First-principles data

Task: estimate the PBE result for an Ag substitutional on Pt in alpha-TiPt (1 of 16 replaced).
Answer: density of states within about 0.4 eV of the Fermi energy 1.030 states/eV per atom

Task: estimate the PBE+D3(BJ) result for the (110) surface of zinc-blende InSb (F-43m) (18.8 Å film).
Answer: ionization energy 4.5 eV
In experiments on it, the ionisation energy is 4.77 eV (single crystal, (110) face, photoelectric threshold).

Task: estimate the PBE result for a nanosheet of WTeSe (Pm, #6) (3L) (remark: doubtful).
Answer: electron work function 4.5 eV

Q: What does PBE give for ferroelectric LiTaO₃ (R3c, #161)?
A: The Hill shear modulus is 81.89 GPa, the modulus of elasticity (Hill average) is 200.3 GPa, the elastic constant C11 is 218.4 GPa, the elastic constant C12 is 50.30 GPa, the elastic constant C13 is 74.68 GPa and the elastic constant C33 is 256.3 GPa.
Measurements on LiTaO3 (R3c) find a shear modulus of 92.02 GPa (trigonal, 298 K, Hill average of measured adiabatic single-crystal elastic constants), a Young's modulus of 200 GPa (approximate value), a C11 of 233 GPa (single crystal, 298 K, constant field), a C12 of 47 GPa (single crystal, 298 K, constant field), a C13 of 80 GPa (trigonal, single crystal, constant electric field) and a C33 of 282.7 GPa (trigonal, single crystal, 293 K, ultrasonic).

Task: estimate the PBE result for NbCrP (Pnma, #62).
Answer: density of states within about 0.4 eV of the Fermi energy 0.791 states/eV per atom, spin polarization near the Fermi level 18.24 % and highest spin magnetic moment among all atomic sites 1.222 Bohr magnetons

Task: estimate the mBJ result for Al₆PSb₂As₃ (Pm, #6) (remark: doubtful).
Answer: average electron effective mass 0.26 m0

Task: estimate the PBE result for ordered Na₀.₂₅Li₁.₇₅O (P-43m, #215).
Answer: average high-frequency dielectric constant 2.946, mean long-wavelength refractive index 1.716 and Δn (n_e − n_o) 0.000

Q: What does r2SCAN give for a neutral Bi vacancy in La2BiO2 (I4/mmm) (25-atom cell)?
A: The density of states within about 0.4 eV of the Fermi energy is 0.219 states/eV per atom.

Q: What does PBEsol give for the Al₃NPAs(010) surface (Imm2, #44) (7.4 Å thick layer)?
A: The surface formation energy is 0.8 J m-2.

Task: estimate the PBE+D3(BJ) result for a nanosheet of rhombohedral MoS₂ (3L) (remark: doubtful).
Answer: average electron effective mass 0.77 m0

Task: estimate the PBEsol result for an O substitutional on N in ordered Hf₀.₅Zr₀.₅N (P-6m2, #187) (-1.2% equibiaxial strain parallel to (0001), O doping level 25%).
Answer: cell length a 3.104 Å, unit-cell edge length c 5.499 Å, mean distance between the dopant and its 6 nearest neighbours 2.302 Å and atomic volume change ΔΩ/Ω_0 0.976 %

Q: What does HSE06 give for a nanosheet of AlN?
A: The electron affinity χ is 2.1 eV.

Task: estimate the PBE result for neutral antisite Zn on the Mg sublattice (site 1 of 2) in Mg₂Zn₅O₇ (R3m, #160) (42-atom simulation cell, with respect to the elemental phases).
Answer: E_form 2.3 eV

Task: estimate the r2SCAN result for MgCd₂Hg₂S₂Te₃ (Cm, #8) (remark: doubtful: it includes the strain energy of another functional's geometry).
Answer: formation energy from the elements -0.6 eV per atom

Task: estimate the PBE result for a Ge substitutional on In (next to 2 As and 2 P) in In₂Ga₄PAs₅ (Pm, #6) (1 of 4 replaced) (remark: doubtful).
Answer: ΔE_sub 0.9 eV

Task: estimate the PBEsol result for the (100) surface of anhydrite (CaSO₄) (Cmcm, #63) (7.0 Å thick layer).
Answer: electron affinity χ 1.8 eV

Q: What does LDA give for a nanosheet of 2H-VS₂ (1-layer-thick film)?
A: The density of states within about 0.2 eV of the Fermi energy is 0.635 states/eV per atom, the spin polarization near the Fermi level is -15.27 % and the highest spin magnetic moment among all atomic sites is 0.794 Bohr magnetons.

Task: estimate the PBE result for the SnSi₂Ge₃(100) surface (I-4m2, #119) (4.1 Å thick hydrogen-passivated film) (remark: doubtful: it includes the strain energy of another functional's geometry).
Answer: surface energy γ relative to the bulk crystal and gas-phase H₂ 0.273 J m-2

Q: What does revPBE give for the (11-20) surface of Li2GeWO6 (R-3) (7.6 Å film) (remark: doubtful: it includes the strain energy of another functional's geometry)?
A: The surface formation energy is 0.9 J m-2.

Task: estimate the PW91 result for tetragonal SrSnO₃.
Answer: average electron effective mass 0.28 m0

Q: What does PET-OMAD-S (machine-learned potential) give for YAuZn4 (P6/mmm)?
A: The formation energy from the elements is -0.4 eV per atom.

Q: What does PET-OMat-S (machine-learned potential) give for a neutral Si-on-Hf antisite in HfSiO4 (I41/amd) (36-atom cell, from the pure elements)?
A: The E_form is 7.0 eV.

Q: What does LDA give for the W₃Ge₂Si₄(001) surface (C2/m, #12) (13.7 Å thick layer)?
A: The mean nearest-neighbour (NN) spacing is 2.548 Å, the film thickness (nucleus to nucleus) is 11.81 Å and the minimum distance between any two atoms is 2.473 Å.

Q: What does r2SCAN give for a nanosheet of WSTe (P-3m1, #164) (1-layer-thick film) (remark: doubtful)?
A: The electron affinity χ is 4.5 eV.

Q: What does PBEsol give for a neutral Cd vacancy (site 6 of 6) in Cd6Se5Te (P1) (24-atom cell, from the pure elements) (remark: doubtful)?
A: The E_form is 3.0 eV.

Task: estimate the PBEsol result for the HfTiC(11-20) surface (R3m, #160) (7.9 Å thick layer).
Answer: electron work function 3.2 eV

Task: estimate the PBE result for ordered GeS₀.₅Te₀.₅ (Cm, #8).
Answer: volume 25 Å3/atom

Q: What does PBEsol give for the (100) surface of orthorhombic PtSi (Pnma) (11.3 Å film)?
A: The density of states within about 0.2 eV of the Fermi energy is 0.288 states/eV per atom.

Task: estimate the LDA result for a neutral vacant In site in Sc₂In (P6₃/mmc, #194) (36-atom supercell, Sc-rich conditions) (remark: doubtful: it includes the strain energy of another functional's geometry).
Answer: E_form 1.6 eV

Task: estimate the PBE result for neutral N at an interstitial site in Nb₂CrB₂ (P4/mbm, #127) (supercell size: 30 atoms).
Answer: largest host-atom relaxation distance 0.213 Å

Task: estimate the PBE+D3(BJ) result for the alpha-Sn(001) surface (6.5 Å thick hydrogen-passivated film).
Answer: calculated E_g^dir 1.367 eV
In the lab, bulk Sn (Fd-3m) shows a band gap of 0 eV (at an unstated temperature).

Q: What does PBEsol+D3 give for a Se substitutional on Sb in ordered GaSb₀.₇₅P₀.₂₅ (P-43m, #215) (with 8.33% selenium)?
A: The density of states within about 0.4 eV of the Fermi energy is 0.167 states/eV per atom.